Computed values

With r2SCAN shifted to the HSE06 gap, we obtain for NpScBaO6 [P-31c] a long-wavelength refractive index of 2.00, an ε_inf of 3.99, a refractive index at a wavelength of 589 nm of 2.06, a double refraction at long wavelengths of 0.125, a birefringence at a wavelength of 589 nm of 0.142 and a νd of 19.
Calculations on RbCoSbCl6 [P312] with r2SCAN+U+rVV10 shifted to the HSE06 gap yield a long-wavelength refractive index of 1.85, an ε_inf of 3.42, a refractive index at a wavelength of 589 nm of 1.91, a double refraction at long wavelengths of 0.058, a birefringence at a wavelength of 589 nm of 0.069 and a νd of 19.
Calculations on MnMgP2O7 [P-1] with r2SCAN+U shifted to the HSE06 gap yield a long-wavelength refractive index of 1.66, an ε_inf of 2.74, a refractive index at a wavelength of 589 nm of 1.67, a double refraction at long wavelengths of 0.022, a birefringence at a wavelength of 589 nm of 0.023 and a νd of 75.
With r2SCAN+rVV10 shifted to the HSE06 gap, we obtain for (N2H5)2(C2N8) [P-1] a long-wavelength refractive index of 1.70, an ε_inf of 2.90, a refractive index at a wavelength of 589 nm of 1.73, a double refraction at long wavelengths of 0.312, a birefringence at a wavelength of 589 nm of 0.340 and a νd of 37.
Calculations on VLiKCl6 [C2] with r2SCAN+U+rVV10 shifted to the HSE06 gap yield a long-wavelength refractive index of 1.85, an ε_inf of 3.43, a refractive index at a wavelength of 589 nm of 1.96, a double refraction at long wavelengths of 0.053, a birefringence at a wavelength of 589 nm of 0.078 and a direct optical absorption onset E_onset at 1 μm⁻¹ of 2.44 eV.
Calculations on C7H8MnN4O3 [P-1] with r2SCAN+rVV10 shifted to the HSE06 gap yield a long-wavelength refractive index of 1.86, an ε_inf of 3.48, a refractive index at a wavelength of 589 nm of 1.93, a double refraction at long wavelengths of 0.523, a birefringence at a wavelength of 589 nm of 0.607 and a νd of 15.
With r2SCAN+rVV10 shifted to the HSE06 gap, we obtain for LiCaPuCl6 [P-31c] a long-wavelength refractive index of 1.69, an ε_inf of 2.87, a refractive index at a wavelength of 589 nm of 1.71, a double refraction at long wavelengths of 0.025, a birefringence at a wavelength of 589 nm of 0.027 and a νd of 52.
With r2SCAN+U shifted to the HSE06 gap, we obtain for MnKO2 [P2_1/m] a long-wavelength refractive index of 1.86, an ε_inf of 3.46, a refractive index at a wavelength of 589 nm of 1.91, a double refraction at long wavelengths of 0.295, a birefringence at a wavelength of 589 nm of 0.335 and a νd of 25.
With r2SCAN+rVV10 shifted to the HSE06 gap, we obtain for C14H18Br2HgN2 [P-1] a long-wavelength refractive index of 1.77, an ε_inf of 3.12, a refractive index at a wavelength of 589 nm of 1.81, a double refraction at long wavelengths of 0.256, a birefringence at a wavelength of 589 nm of 0.287 and a νd of 26.
With r2SCAN+rVV10 shifted to the HSE06 gap, we obtain for PbFCl-type CaBrF a long-wavelength refractive index of 1.76, an ε_inf of 3.11, a refractive index at a wavelength of 589 nm of 1.79, a double refraction at long wavelengths of 0.060, a birefringence at a wavelength of 589 nm of 0.064 and a νd of 44.
With r2SCAN shifted to the HSE06 gap, we obtain for Hf4Cu3SrO12 [Im-3] a long-wavelength refractive index of 2.04, an ε_inf of 4.17, a refractive index at a wavelength of 589 nm of 2.09, a νd of 32, a direct optical absorption onset E_onset at 1 μm⁻¹ of 4.01 eV and a calculated E_onset − Eg of 0.22 eV.
With r2SCAN+rVV10 shifted to the HSE06 gap, we obtain for Sn2SeS [P21/m] a long-wavelength refractive index of 3.69, an ε_inf of 13.6, a refractive index at a wavelength of 589 nm of 4.89, a double refraction at long wavelengths of 0.184, a birefringence at a wavelength of 589 nm of 0.638 and a direct optical absorption onset E_onset at 1 μm⁻¹ of 1.49 eV.
Calculations on pyrochlore Mn2Yb2O7 with r2SCAN+U shifted to the HSE06 gap yield a long-wavelength refractive index of 2.34, an ε_inf of 5.50, a refractive index at a wavelength of 589 nm of 2.45, a direct optical absorption onset E_onset at 1 μm⁻¹ of 2.87 eV, a calculated E_onset − Eg of 0.15 eV and a direct optical absorption onset E_onset at 10 μm⁻¹ of 4.19 eV.
With r2SCAN+U shifted to the HSE06 gap, we obtain for VAlLi2O4 [P-1] a long-wavelength refractive index of 1.89, an ε_inf of 3.56, a refractive index at a wavelength of 589 nm of 1.94, a double refraction at long wavelengths of 0.214, a birefringence at a wavelength of 589 nm of 0.301 and a νd of 14.
With r2SCAN+rVV10 shifted to the HSE06 gap, we obtain for ordered RbI0.5Br0.375Cl0.125 [R-3m] a long-wavelength refractive index of 1.65, an ε_inf of 2.73, a refractive index at a wavelength of 589 nm of 1.68, a double refraction at long wavelengths of 0.004, a birefringence at a wavelength of 589 nm of 0.005 and a νd of 31.
Calculations on ScBeRbO3 [P2_1/m] with r2SCAN shifted to the HSE06 gap yield a long-wavelength refractive index of 1.74, an ε_inf of 3.04, a refractive index at a wavelength of 589 nm of 1.77, a double refraction at long wavelengths of 0.087, a birefringence at a wavelength of 589 nm of 0.092 and a νd of 46.
Calculations on ScPaSr2Sb4 [P2/m] with r2SCAN+rVV10 shifted to the HSE06 gap yield a long-wavelength refractive index of 4.00, an ε_inf of 16.0, a refractive index at a wavelength of 589 nm of 3.33, a double refraction at long wavelengths of 0.495, a birefringence at a wavelength of 589 nm of 0.291 and a direct optical absorption onset E_onset at 1 μm⁻¹ of 0.84 eV.
With r2SCAN shifted to the HSE06 gap, we obtain for Ba2AlNbS6 [R-3m] a long-wavelength refractive index of 3.11, an ε_inf of 9.70, a refractive index at a wavelength of 589 nm of 4.23, a double refraction at long wavelengths of 0.225, a birefringence at a wavelength of 589 nm of 0.068 and a direct optical absorption onset E_onset at 1 μm⁻¹ of 1.42 eV.
Calculations on Tl3RbBr4 [Cmmm] with r2SCAN shifted to the HSE06 gap+SOC yield a long-wavelength refractive index of 2.07, an ε_inf of 4.29, a refractive index at a wavelength of 589 nm of 2.19, a double refraction at long wavelengths of 0.004, a birefringence at a wavelength of 589 nm of 0.004 and a direct optical absorption onset E_onset at 1 μm⁻¹ of 2.79 eV.
As measured, La2CoMnO6 (monoclinic ordered double perovskite, P21/c) has an electronic permittivity of 4.9 (ceramic, 300 K, infrared reflectivity fit). With r2SCAN+U shifted to the HSE06 gap, we obtain for La2CoMnO6 [C2/m] a long-wavelength refractive index of 2.44, an ε_inf of 5.95, a refractive index at a wavelength of 589 nm of 2.65, a double refraction at long wavelengths of 0.071, a birefringence at a wavelength of 589 nm of 0.094 and a direct optical absorption onset E_onset at 1 μm⁻¹ of 3.01 eV.
Calculations on CaAg6F8 [R-3] with r2SCAN shifted to the HSE06 gap yield a long-wavelength refractive index of 1.82, an ε_inf of 3.30, a refractive index at a wavelength of 589 nm of 1.87, a double refraction at long wavelengths of 0.009, a birefringence at a wavelength of 589 nm of 0.005 and a direct optical absorption onset E_onset at 1 μm⁻¹ of 2.76 eV.
Calculations on Fe2P5O15 [Pc] with r2SCAN+U shifted to the HSE06 gap yield a long-wavelength refractive index of 1.67, an ε_inf of 2.78, a refractive index at a wavelength of 589 nm of 1.69, a double refraction at long wavelengths of 0.044, a birefringence at a wavelength of 589 nm of 0.050 and a direct optical absorption onset E_onset at 1 μm⁻¹ of 3.21 eV.
Calculations on NaZn2Se2O7H [Pnma] with r2SCAN shifted to the HSE06 gap yield a long-wavelength refractive index of 1.78, an ε_inf of 3.17, a refractive index at a wavelength of 589 nm of 1.81, a double refraction at long wavelengths of 0.054, a birefringence at a wavelength of 589 nm of 0.058 and a νd of 41.
With r2SCAN shifted to the HSE06 gap, we obtain for CuCe2KS4 [Cmcm] a long-wavelength refractive index of 2.24, an ε_inf of 5.00, a refractive index at a wavelength of 589 nm of 2.37, a double refraction at long wavelengths of 0.114, a birefringence at a wavelength of 589 nm of 0.127 and a direct optical absorption onset E_onset at 1 μm⁻¹ of 2.73 eV.
Calculations on NaGe3SbTe5 [R3m] with r2SCAN shifted to the HSE06 gap+SOC yield a long-wavelength refractive index of 5.39, an ε_inf of 29.0, a refractive index at a wavelength of 589 nm of 5.59, a double refraction at long wavelengths of 0.736, a birefringence at a wavelength of 589 nm of 2.392 and a direct optical absorption onset E_onset at 1 μm⁻¹ of 0.96 eV.
Calculations on K8HBr3Cl4 [R-3m] with r2SCAN+rVV10 shifted to the HSE06 gap yield a long-wavelength refractive index of 1.58, an ε_inf of 2.49, a refractive index at a wavelength of 589 nm of 1.60, a double refraction at long wavelengths of 0.000, a birefringence at a wavelength of 589 nm of 0.000 and a νd of 36.
Calculations on Zr3NpBa4O12 [Im-3m] with r2SCAN shifted to the HSE06 gap yield a long-wavelength refractive index of 2.03, an ε_inf of 4.10, a refractive index at a wavelength of 589 nm of 2.07, a νd of 27, a direct optical absorption onset E_onset at 1 μm⁻¹ of 3.26 eV and a calculated E_onset − Eg of 0.04 eV.
Calculations on AlSBr [C2/m] with r2SCAN+rVV10 shifted to the HSE06 gap yield a long-wavelength refractive index of 1.96, an ε_inf of 3.83, a refractive index at a wavelength of 589 nm of 2.00, a double refraction at long wavelengths of 0.101, a birefringence at a wavelength of 589 nm of 0.108 and a νd of 30.
Calculations on YbSi2O2N2 [P1] with r2SCAN shifted to the HSE06 gap yield a long-wavelength refractive index of 1.93, an ε_inf of 3.73, a refractive index at a wavelength of 589 nm of 2.03, a double refraction at long wavelengths of 0.063, a birefringence at a wavelength of 589 nm of 0.110 and a direct optical absorption onset E_onset at 1 μm⁻¹ of 2.34 eV.
Calculations on ZrSe2Cl12 [Fdd2] with r2SCAN+rVV10 shifted to the HSE06 gap yield a long-wavelength refractive index of 2.09, an ε_inf of 4.36, a refractive index at a wavelength of 589 nm of 2.19, a double refraction at long wavelengths of 0.035, a birefringence at a wavelength of 589 nm of 0.039 and a νd of 15.
With r2SCAN shifted to the HSE06 gap, we obtain for LiGeBS4 [I-4] a long-wavelength refractive index of 2.30, an ε_inf of 5.29, a refractive index at a wavelength of 589 nm of 2.39, a double refraction at long wavelengths of 0.028, a birefringence at a wavelength of 589 nm of 0.024 and a νd of 19.
With r2SCAN shifted to the HSE06 gap, we obtain for Sb6O15S2 [Ccc2] a long-wavelength refractive index of 2.01, an ε_inf of 4.03, a refractive index at a wavelength of 589 nm of 2.06, a double refraction at long wavelengths of 0.049, a birefringence at a wavelength of 589 nm of 0.055 and a νd of 27.